Computed values

crystal & space group & system & experiment & functional & remark & result \\
\hline
wurtzite GaSb & P6₃mc & - & - & DFT (LDA) & - & elastic constant C44 26.95 GPa \\
S₂W & P6₃/mmc & (0001) plane strained biaxially by +2% & unstrained S2W (P63/mmc): highest zone-centre phonon 438.3 cm⁻¹ (powder, 300 K, infrared reflectance) & r²SCAN+D3(BJ)-ATM & without LO-TO splitting & highest zone-center phonon 432 cm-1 \\